Calculated properties

Compound; Symmetry; Theory; Remark; Calculated energy band gap [eV]; measured
LiReO4 (lithium rhenate(VII)); C2/m; hybrid DFT (HSE06); -; 5.45; -
NiSi3Y2; Fddd; DFT (r2SCAN); -; 0.00; -
BiCuMg2O16W4; P2/c; hybrid DFT (HSE06); -; 2.49; -
Ba2SmGaS5; Ima2; hybrid DFT (HSE06); 4f levels left out; 2.83; -
BeLi2O2; P21/c; hybrid DFT (HSE06); -; 7.56; -
Mg4Po3Se; I-42m; hybrid DFT (HSE06); -; 2.01; -
BeMg2Te4Zn; I-4; hybrid DFT (HSE06); -; 3.10; -
RaZn7Sc16O32; Cm; r2SCANh; -; 4.23; -
Bi16MoSb15Te48; Cm; hybrid DFT (HSE06); -; 0.63; -
CuO32Sr15; C2/m; r2SCAN0; -; 4.73; -
Sc17Mo3TcO36; P1; DFT (r2SCAN); -; 0.42; -
RbY7Te20; C2221; hybrid DFT (HSE06); -; 0.45; -
Ba3Ga2N4; Pnna; r2SCAN+rVV10; -; 2.03; -
LuO(OH); Pmn21; hybrid DFT (HSE06); -; 6.30; -
LiSiSe2; P-1; hybrid DFT (HSE06); -; 2.78; -
strontium hexaaluminate (SrAl12O19); -; an optimally tuned hybrid with spin-orbit coupling; -; 8.19; band gap 7.6 eV (magnetoplumbite, approximate)
Mg4N2O; R3m; hybrid DFT (HSE06); -; 2.19; -
PbS (lead sulphide); P-6m2; hybrid DFT (HSE06); -; 0.91; PbS (galena, Fm-3m): band gap 0.4 eV
N2PoTh2; I4/mmm; an optimally tuned hybrid with spin-orbit coupling; -; 1.37; -
Ag3O4Ta; C2/c; hybrid DFT (HSE06); -; 2.72; -
Cu2MgS8Sn3; R-3m; hybrid DFT (HSE06); -; 1.44; Cu2MgS8Sn3 (cubic, Fd-3m): band gap 1.65 eV (powder)
CsScTe4; C2/m; r2SCAN+rVV10; -; 0.67; -
Bi12In19IrO48; P-1; r2SCANh; -; 2.22; -
IrNb7O40ReTa7; Cm; r2SCANh; -; 1.59; -
Al2N6W3; Cmcm; hybrid DFT (HSE06); -; 1.37; -
zinc-blende scandium monophosphide; -; hybrid DFT (HSE06); -; 2.42; ScP (Fm-3m): band gap 1.1 eV (p to d gap)
Al4O8Pb; C2/m; hybrid DFT (HSE06); -; 3.78; -
Al2CuHO4; Cm; r2SCAN+D4; -; 2.37; -
ordered LiGa0.5Al0.5O2; R-3m; G0W0 with spin-orbit coupling; -; 7.74; -
Cu2WO4; Pbcn; hybrid DFT (HSE06); -; 2.97; Cu2WO4 (P1): band gap 1.97 eV (powder, diffuse reflectance)
BiMgSbO6; P42nm; hybrid DFT (HSE06); -; 1.86; -
HfLuNO3Rb2; Pnma; hybrid DFT (HSE06); -; 3.70; -